Task: estimate the r²SCAN result for NaCuTiF6 (P312).
Answer: directional harmonic mean hole mass ⟨1/mh*⟩⁻¹ 4.734 mₑ and median optical transition energy 1.496 eV

Q: What does PET-OMat-S (machine-learned potential) give for Pb incorporated on the In sublattice (site 3 of 3) in ordered In0.75Ga0.25Se (Cm) (1/12 substitution) (remark: doubtful: it includes the strain energy of another functional's geometry)?
A: The ΔE_sub is 1.1 eV.

Q: What does PET-MAD-S 1.6 (machine-learned potential) give for a neutral vacancy on the Mo sublattice (site 2 of 2) in Ta4Mo3 (I4/mmm) (supercell size: 35 atoms, chemical potential limit: Mo-rich)?
A: The formation energy E_f is 3.0 eV.

Q: What does HSE12 give for La2Rh3Ge (R-3m)?
A: The N(E) within ~0.4 eV of EF is 0.367 states/eV per atom.

Task: estimate the GGA-PBEsol result for Mg2PdGa3 (P63/mmc).
Answer: N(E) within ~0.4 eV of EF 0.274 states/eV per atom

Q: What does SG4 give for YZrB4 (11-20) (P6/mmm) (6.4 Å slab) (remark: doubtful: it includes the strain energy of another functional's geometry)?
A: The surface energy per unit area is 3.2 J/m².

Q: What does PET-OMat-S (machine-learned potential) give for In2TeS4 (100) (I4/m) (3.6 Å slab)?
A: The surface energy per unit area is 0.3 J/m².

Task: estimate the HSE result for Bi incorporated on the Zr sublattice in ZrGe2O6 (C2/c) (1/4 substitution).
Answer: calculated widest gap in the density of states around EF 3.373 eV, calculated energy separation between the highest filled and lowest empty states 1.173 eV, total magnetization of the cell 1 μ_B and largest local spin magnetic moment μ_spin 0.169 μ_B

Q: What does HSE06+D3(BJ) give for a neutral vacancy on the B sublattice in AlBNP (R3m) (supercell size: 64 atoms, reference: pure elements) (remark: doubtful: it includes the strain energy of another functional's geometry)?
A: The formation energy E_f is 4.2 eV.

Task: estimate the HSE result for full-Heusler TiFe2Si.
Answer: calculated minimum direct band gap 2.105 eV
In the lab, TiFe2Si (full Heusler L2_1, Fm-3m) shows a band gap of 0.4 eV (film, 300 K, optical absorption).

Task: estimate the vdW-DF2 result for VMnFeAl (110) (F-43m) (6.0 Å slab) (remark: doubtful).
Answer: calculated energy band gap 0.0 eV

Task: estimate the r²SCAN result for V3Fe2 (101) (P4/mmm) (11.2 Å slab) (remark: doubtful: two programs disagree under PBEsol).
Answer: degree of spin polarisation around EF 4.98 %

Q: What does LDA give for CsRbZn2P2 (11-20) (P-3m1) (6.1 Å slab)?
A: The CBM depth below vacuum is 2.7 eV.

Q: What does r²SCAN give for Ir incorporated on the Si sublattice in fluorite-type cobalt disilicide (Fm-3m) (1/32 substitution) (remark: doubtful)?
A: The ΔE_sub is 0.9 eV.

Task: estimate the r²SCAN result for the (10-10) surface of Ca4RhAu3 (R-3m) (5.7 Å film).
Answer: mean nearest-neighbor separation 2.837 Å, vertical distance between the film's topmost and bottommost nuclei 4.650 Å and min. internuclear distance 2.631 Å

Q: What does PBEsol+DMFT give for RuB (ruthenium monoboride) (P-6m2)?
A: The maximum dynamically screened moment of a d shell in the paramagnetic state is 0.049 μ_B, the instantaneous d-shell moment (maximum over sites) is 1.508 μ_B and the ratio of the quasiparticle effective mass to the band mass is 1.127.

Q: What does HSE give for CaGaI3 (110) (C2/m) (19.4 Å slab)?
A: The CBM depth below vacuum is 2.5 eV.

Q: What does r²SCAN give for the (11-20) surface of BaGaSnH (P3m1) (11.3 Å film)?
A: The vertical distance between the film's topmost and bottommost nuclei is 11.28 Å and the min. internuclear distance is 1.623 Å.

Q: What does r²SCAN give for a neutral vacancy on the Cl sublattice in Cs2NbClI5 (I4mm) (supercell size: 36 atoms, reference: pure elements)?
A: The formation energy E_f is 2.9 eV.

Q: What does HSE give for P incorporated on the O sublattice (next to 1 Te) in Bi6TeO12 (R-3) (1/24 substitution)?
A: The ΔE_sub is 4.6 eV.

Task: estimate the r²SCAN result for Hf substituting for V (site 1 of 2) in SrNb2V2O11 (Cm) (1 in 4) (remark: doubtful: two programs disagree under PBEsol).
Answer: largest local spin magnetic moment μ_spin 0.768 μ_B

Q: What does GGA-PBEsol give for Co3Ga2Ge (Cmmm)?
A: The N(E) within ~0.4 eV of EF is 0.575 states/eV per atom, the degree of spin polarisation around EF is 16.79 % and the largest local spin magnetic moment μ_spin is 0.540 μ_B.

Task: estimate the LDA result for the (10-11) surface of MgZr2 (C2/m) (13.7 Å film).
Answer: calculated energy band gap 0.0 eV

Q: What does r²SCAN give for the (0001) surface of hexagonal YH3O3 (P63/m) (8.7 Å film)?
A: The VBM depth below vacuum is 5.6 eV.